- SbAsN2O2 (P1): r²SCAN direction-averaged optical dielectric constant 3.859, n∞ (orientational average) 1.964
- InAl3P2Sb2 (Cmm2): AFQMC crystal binding energy relative to isolated atoms 3.623 eV per atom
- Mg2Sc2MoWO8 (C2/m), -1.5% uniaxial strain along [010]: GGA-PBEsol (remark: not the ground state) magnetic moment per atom 0.00 μ_B/atom
- CsCl-type CsI (Pm-3m), at 2 GPa: SCAN volume 43.3 Å³/atom [experiment: CsI (Pm-3m) at ambient pressure: volume 47.62 Å³/atom (diffraction)]